Calculated properties

formula	space group	case	functional	result	experiment
cubic gallium antimonide	-	-	G₀W₀@r²SCAN	lowest direct Eg^QP (G0W0 from r2SCAN) 0.92 eV; difference between the direct and fundamental band gaps (G0W0 from r2SCAN) 0.00 eV	band gap = 0.81 eV (zincblende, 4 K)
CaNi4P3	Pnma	(100) surface, no spin	r2SCAN	specific surface energy 0.79 J/m²	-